compound	space group	case	functional	remark	result	experiment
PTeSbSe₂	-	ultrathin sheet	GGA-PBE	doubtful	electron affinity 4.62 eV	-
Sc2F3Cl3	P-6m2	-	BLYP	doubtful	mh* (harmonic average over directions) 2.216 m0	-
GaB3N2P2	Pmm2	-	PBE+D3(BJ)	-	ΔEf -0.04 eV atom⁻¹	-
PbZrBa₂O₆	I4/m, #87	(001)-plane biaxial strain: +0.8%	r²SCAN	-	strain energy 1.414 meV/atom; direction-averaged in-plane stress σip (positive for tension) 2.118 GPa	-
Ru₂TaTi	P4/mmm, #123	P = 2 GPa	GGA-PBEsol	-	min. optical phonon freq. at Γ (imag. as negative) 132.8 cm-1	-
NiAuO₂	P6₃/mmc, #194	uniaxial [11̄00] strain of +3%	GGA-PBEsol	-	D(E) averaged from about 0.2 eV below to about 0.2 eV above EF 0.511 states/eV per atom; near-EF spin polarization 56.67 %; largest on-site spin moment 0.651 μ_B; strain energy 3.443 meV/atom; uniaxial normal stress (compression negative) 3.573 GPa	-
PtTiRb₄Cl₁₂	P3̄m1, #164	-	PET-MAD-S 1.6+D3(BJ) (machine-learned potential)	-	stiffness matrix element C44 3.35 GPa; νH 0.301	-
ZnCa₄O₅	I4/m, #87	-	rigid-ion Morse (force field)	-	K0 125 GPa	-
FeCr₁₂TiZr₂	P6̄m2, #187	-	GGA-PBE	-	mean atomic volume 13.6 Å³/atom	-
cubic antiperovskite Ca₃NSb	-	-	MACE-MPA-0 (machine-learned potential)	-	mean atomic volume 23.1 Å³/atom	volume = 22.87 Å³/atom (diffraction)
HgCu₂SiTe₄	Fmm2, #42	-	LDA	-	mean atomic volume 27.0 Å³/atom	-
MoVTiC₂	R3m, #160	-	GGA-PBE	-	mean atomic volume 11.2 Å³/atom	-
ordered In₀.₄Al₀.₆As	R3m, #160	(0001) biaxial strain, ε∥ = +3%, ε⊥ = 0	LAK	-	mh* (harmonic average over directions) 0.196 m0; strain energy 21.22 meV/atom; direction-averaged in-plane stress σip (positive for tension) 4.153 GPa	-
AlGaS₃	Pmn2₁, #31	-	HSE06@PBE	-	computed E_gap 2.58 eV	-
PbLaLi₂	Fm3̄m, #225	-	LDA	-	computed E_gap 0.00 eV	-
CuInO	Aem2, #39	uniaxial [100] strain of -1%	GGA-PBE	-	unit-cell parameter a 10.47 Å; b-axis length 6.536 Å; c 6.245 Å; D_calc 6.042 g/cm^3; mean NN distance 2.018 Å; smallest first-neighbour distance of indium 2.153 Å	-
In₃GaSc₂N₆	Cm, #8	-	optB88-vdW	-	ΔEf -0.64 eV atom⁻¹	-
Sn₂CuAu	P3̄m1, #164	uniaxial [11̄00] strain of -3%	GGA-PBEsol	-	unit-cell parameter a 4.159 Å; c 5.250 Å; D_calc 10.26 g/cm^3; mean NN distance 2.658 Å; smallest first-neighbour distance of copper 2.625 Å; d_max from Cu to its first coordination shell 2.722 Å	unstrained Sn2CuAu (P-3m1): a = 4.26, c = 5.269 Å (single crystal, X-ray diffraction)
BN	F-43m	-	LDA (VWN)	doubtful: it includes the strain energy of another functional's geometry	relative energy vs. the P63/mmc polymorph -63.34 meV/atom	-
V₂Mo₂S₇Se	P3m1, #156	-	PBE+D3(BJ)	-	ΔEf -0.97 eV atom⁻¹	-
SnZnPAs	I2₁2₁2₁, #24	uniaxial [001] strain of -1.5%	GGA-PBE	-	computed E_gap 0.40 eV	-
MoWGe₂Si₂	Cm, #8	-	optB88-vdW	doubtful: it includes the strain energy of another functional's geometry	ΔEf -0.08 eV atom⁻¹	-
Ge7SiC8	P3m1	-1.6% biaxial strain in the (0001) plane	rev-vdW-DF2	-	unit-cell parameter a 2.942 Å; c 26.77 Å; D_calc 5.236 g/cm^3; mean NN distance 1.876 Å; smallest first-neighbour distance of silicon 1.814 Å; d_max from Si to its first coordination shell 1.915 Å	-
HfSiO₄	Cmmm, #65	-	LDA	-	electron effective mass m* 0.54 m0	-